Computed values

BiO2 (C2/c, #15)
functional: evGW0@r2SCAN
calculated smallest direct gap: 2.588 eV
experiment: band gap 2.0 eV (powder)

Co5V4Sb5 (I-4, #82), +2% (100) biaxial strain, out-of-plane dimension fixed
functional: HSE06
remark: doubtful: the step to a band edge, which was taken from another method's bands, may not hold here
calculated smallest direct gap: 1.609 eV

ordered SnPbS0.5Se1.5 (P3m1, #156), external pressure of 3 GPa
functional: HSE06
calculated smallest direct gap: 0.925 eV

VCu2NaS4 (P-42m, #111)
functional: HSE06
calculated smallest direct gap: 2.186 eV
hole mass (harmonic mean over directions): 0.758 m_e

Ti3Sr2O8 (C2/m, #12)
functional: ωB97X
calculated smallest direct gap: 9.672 eV
median energy of the optical transitions: 14.11 eV

CO2 (Pnma, #62)
functional: HSE06+D3
calculated smallest direct gap: 8.437 eV
hole mass (harmonic mean over directions): 3.998 m_e

calcite-type FeBO3 (R-3c, #167), -2% axial strain in the [0001] direction
functional: LDA
calculated smallest direct gap: 0.791 eV

ordered Si0.5Ge0.5S2 (I-4, #82), -3% (100) biaxial strain, out-of-plane dimension fixed
functional: r2SCAN
calculated smallest direct gap: 3.030 eV

Zn5Be2S7 (R3m, #160), (0001) biaxial strain, ε = +3%
functional: GW (G0W0 from r2SCAN)
calculated smallest direct gap: 3.896 eV

ordered InP0.25As0.25Sb0.5 (Aem2, #39), external pressure of 2 GPa
functional: r2SCANh
calculated smallest direct gap: 0.691 eV

Hg2GeTe4 (I-4), -1% biaxial strain in the (100) plane
functional: HSE06
calculated smallest direct gap: 0.796 eV
energy relative to the unstrained cell: 0.810 meV/atom
mean in-plane stress, positive in tension: -0.373 GPa
experiment: unstrained Hg2GeTe4 (I-4): band gap 0.4 eV (polycrystal, Goldsmid-Sharp estimate from the measured Seebeck maximum)

C14H12N2S4 (P-1, #2), external pressure of 2 GPa
functional: evGW0@r2SCAN
calculated smallest direct gap: 2.496 eV